Computed values

TaMo3N4 (P-6m2, #187) by MACE-MPA-0 (machine-learned potential) -> VRH shear modulus G 181.2 GPa, Hill-averaged Young's modulus 471.0 GPa, elastic stiffness coefficient c11 615.5 GPa, elastic stiffness coefficient c12 257.4 GPa, elastic stiffness coefficient c13 254.1 GPa, elastic stiffness coefficient c33 780.6 GPa
LaInGe (P63/mmc, #194) by PET-OMAD-S (machine-learned potential) -> VRH shear modulus G 26.66 GPa, Hill-averaged Young's modulus 69.47 GPa, isotropic Poisson ratio (VRH) 0.303, longitudinal sound speed in the polycrystalline material 3.678 km/s, transverse elastic wave velocity in the polycrystal 1.955 km/s, Debye temperature from elastic constants 219.8 K
Al2GaP2As (I-4m2, #119) by GFN1-xTB (tight binding) -> VRH shear modulus G 35.08 GPa, Hill-averaged Young's modulus 89.85 GPa, elastic stiffness coefficient c11 122.9 GPa, elastic stiffness coefficient c12 29.57 GPa, elastic stiffness coefficient c13 52.69 GPa, elastic stiffness coefficient c33 98.28 GPa
LiF (lithium fluoride), at a pressure of 5 GPa by GGA-PBEsol -> VRH shear modulus G 64.62 GPa, Hill-averaged Young's modulus 158.2 GPa, elastic stiffness coefficient c11 177.3 GPa, elastic stiffness coefficient c12 54.56 GPa, elastic stiffness coefficient c44 66.87 GPa [observed: LiF (Fm-3m) at ambient pressure: C11 = 118 GPa (single crystal), C12 = 45 GPa (single crystal); LiF (NaCl structure, Fm-3m) at ambient pressure: shear modulus = 48.82 GPa (polycrystal, 298 K, Voigt-Reuss-Hill average of single-crystal constants, from single-crystal elastic constants), Young's modulus = 118.64 GPa (polycrystal, 298 K, Voigt-Reuss-Hill average of single-crystal constants, from single-crystal elastic constants); LiF (NaCl type, Fm-3m) at ambient pressure: C44 = 63.64 GPa (single crystal, 298 K)]
HfTiWC2 (R3m, #160) by MACE-MPA-0 (machine-learned potential) -> VRH shear modulus G 95.90 GPa, Hill-averaged Young's modulus 252.6 GPa, elastic stiffness coefficient c11 404.1 GPa, elastic stiffness coefficient c12 130.2 GPa, elastic stiffness coefficient c13 145.8 GPa, elastic stiffness coefficient c33 418.3 GPa
Be (beryllium) (P63/mmc, #194) by PET-OMAD-S (machine-learned potential) -> VRH shear modulus G 133.7 GPa, Hill-averaged Young's modulus 292.1 GPa, elastic stiffness coefficient c11 280.2 GPa, elastic stiffness coefficient c12 39.33 GPa, elastic stiffness coefficient c13 32.12 GPa, elastic stiffness coefficient c33 308.4 GPa [observed: shear modulus = 150 GPa (polycrystal), Young's modulus = 303 GPa (hcp), C11 = 292.3 GPa (hcp, single crystal, 298 K), C12 = 27.7 GPa (hexagonal, single crystal, 150 K), C13 = 14 GPa (single crystal, 300 K), C33 = 336.4 GPa (single crystal, 298 K, adiabatic)]
CuAu-ordered In0.5Ga0.5Sb by GGA-PBE -> VRH shear modulus G 22.38 GPa, Hill-averaged Young's modulus 56.79 GPa, energy of mixing ΔE_mix (reference states: GaSb and InSb, both in space group F-43m) 14.14 meV per atom, isotropic Poisson ratio (VRH) 0.269, longitudinal sound speed in the polycrystalline material 3.628 km/s, transverse elastic wave velocity in the polycrystal 2.040 km/s
chalcopyrite silver indium sulfide (I-42d, #122) by GGA-PBEsol -> VRH shear modulus G 16.28 GPa, Hill-averaged Young's modulus 44.97 GPa, elastic stiffness coefficient c11 75.53 GPa, elastic stiffness coefficient c12 57.24 GPa, elastic stiffness coefficient c13 56.80 GPa
rocksalt magnesium sulfide (Fm-3m, #225), at a pressure of 5 GPa by PET-OMAD-S (machine-learned potential) -> VRH shear modulus G 65.86 GPa, Hill-averaged Young's modulus 164.1 GPa, elastic stiffness coefficient c11 205.5 GPa, elastic stiffness coefficient c12 58.35 GPa, elastic stiffness coefficient c44 61.18 GPa, isotropic Poisson ratio (VRH) 0.245
KH (potassium hydride) (Fm-3m, #225) by GGA-PBEsol -> VRH shear modulus G 11.41 GPa, Hill-averaged Young's modulus 27.41 GPa, elastic stiffness coefficient c11 33.63 GPa, elastic stiffness coefficient c12 6.12 GPa, elastic stiffness coefficient c44 10.06 GPa
InGa2P2As (P3m1, #156) by GFN1-xTB (tight binding) -> VRH shear modulus G 32.65 GPa, Hill-averaged Young's modulus 84.54 GPa, elastic stiffness coefficient c11 114.7 GPa, elastic stiffness coefficient c12 46.02 GPa, elastic stiffness coefficient c13 41.21 GPa, elastic stiffness coefficient c33 131.0 GPa
rock-salt YS (Fm-3m) by PET-OMAD-S (machine-learned potential) -> VRH shear modulus G 40.73 GPa, Hill-averaged Young's modulus 107.1 GPa, elastic stiffness coefficient c11 244.8 GPa, elastic stiffness coefficient c12 21.95 GPa, elastic stiffness coefficient c44 17.50 GPa, isotropic Poisson ratio (VRH) 0.315 [observed: shear modulus = 48.88 GPa (NaCl type, polycrystal), Young's modulus = 125.5 GPa (single crystal, isotropic average of ultrasonic single-crystal elastic constants), C11 = 250 GPa, C12 = 20 GPa, C44 = 30 GPa, Poisson's ratio = 0.284 (single crystal, isotropic average of ultrasonic single-crystal elastic constants)]